Calculated properties

| crystal | space group | case | method | remark | result | lab value |
|---|---|---|---|---|---|---|
| Ni1 Pd1 | P4/nmm, no. 129 | - | PBE | - | mean density of states in a window of roughly ±0.2 eV centred on EF 1.339 states/eV per atom; mean Fermi speed 2.742 10⁵ m/s; spin polarisation of the electronic states near the Fermi level -67.52 %; maximum site-projected spin moment 0.826 μB | - |
| Si2 Ti1 Zr1 | Pmmm, no. 47 | - | PBEsol | - | atomic volume 15.8 A^3/atom | - |
| LiPdGa2 | Fm-3m | at 5 GPa | r²SCAN | - | lattice parameter along the a axis 6.017 Å; calculated density 7.710 g/cm^3; average nearest-neighbor distance 2.605 Å; minimum distance from Pd to its nearest neighbors 2.605 Å; longest Pd bond length in the first coordination shell 2.605 Å; relative volume change -4.419 % | LiPdGa2 (Fm-3m) at ambient pressure: a = 6.055 Å (diffraction) |
| Mo1 S3 Se1 W1 | Cm, no. 8 | - | HSE06@PBE | - | calculated band-gap energy 1.23 eV | - |
| Zn4SnSiO8 | I-4 | - | HSE06@PBE | - | calculated band-gap energy 3.60 eV | - |
| B2 Nb2 Ta1 | P4/mbm, no. 127 | (001)-plane biaxial strain: +4.5% | PET-OMAD-S (machine-learned potential) | - | atomic volume 13.2 A^3/atom | - |
| N2 Nb1 V1 | Pmm2, no. 25 | - | PBEsol | - | minimum optical phonon frequency ω_min at the Γ point (imaginary modes negative) 263.8 cm⁻¹ | - |
| Se3 Te1 Zn4 | P3m1, no. 156 | - | PET-MAD-S 1.6 (machine-learned potential) | - | ΔEf -0.78 eV atom⁻¹ | - |
| YNbNiZn | Pm | - | revPBE | doubtful: it includes the strain energy of another functional's geometry | ΔEf -0.04 eV atom⁻¹ | - |
| Ge1 N8 Si5 | R-3m, no. 166 | (0001)-plane biaxial strain: +0.8% | SevenNet-0+D3(BJ) (machine-learned potential) | - | atomic volume 8.7 A^3/atom | - |
| Ag2 F5 Li1 Na2 | Imm2, no. 44 | pressurized to 3 GPa | HSE06@PBE | - | calculated band-gap energy 2.66 eV | - |
| Ba1 S1 | P63/mmc, no. 194 | +2.4% axial strain in the [1-100] direction | PBEsol | - | atomic volume 32.2 A^3/atom | unstrained Ba1 S1 (Fm-3m): volume = 32.58 Å³/atom (diffraction) |